{"formula": "TaSiCSn", "sg": "R3m, rhombohedral", "xc": "DFT-HSE06", "mean atomic volume [Å3/atom]": 17.2}
{"formula": "Bi₂WO₆", "sg": "Aea2, orthorhombic", "case": "at 2 GPa", "xc": "DFT-PBEsol", "mean atomic volume [Å3/atom]": 13.4, "observed": "Bi2WO6 (Pca21) at ambient pressure: volume = 13.55 Å³/atom (diffraction)"}
{"formula": "CdCl2-type NiO₂", "xc": "r²SCAN+D3(BJ)", "mean atomic volume [Å3/atom]": 9.8}
{"formula": "Cs₂Ba₂BiSb", "sg": "P4̄m2, tetragonal", "xc": "DFT (LDA)", "mean atomic volume [Å3/atom]": 49.3}